Calculated properties

- chalcopyrite cadmium silicon diarsenide (I-42d, No. 122): revPBE energy of formation -0.1 eV/atom; vs measured: formation enthalpy -74.5 kJ/mol
- Pb3Bi2S6 (Cmcm): BEEF-vdW energy of formation -0.5 eV/atom
- half-Heusler SnPtHf: PET-MAD (a learned potential that was trained on r²SCAN), at its own relaxed structure and not DFT's energy of formation -1.1 eV/atom
- alpha-alane (aluminium hydride): r²SCAN0 energy of formation -0.1 eV/atom; vs measured: formation enthalpy -11.4 kJ/mol (powder, calorimetry)
- Nb2AlC MAX phase (P63/mmc): HSEsol energy of formation -0.7 eV/atom
- matlockite-type strontium fluoride chloride: vdW-DF2 energy of formation -3.6 eV/atom
- GdCd4O10B3 (Cm, No. 8): HSEsol energy of formation -2.1 eV/atom
- tungsten oxide tetrafluoride (WOF4) (P-1, No. 2): vdW-DF-cx energy of formation -2.6 eV/atom; vs measured: WOF4 (C2/m): formation enthalpy -1407 kJ/mol, or -2.43 eV/atom (298 K)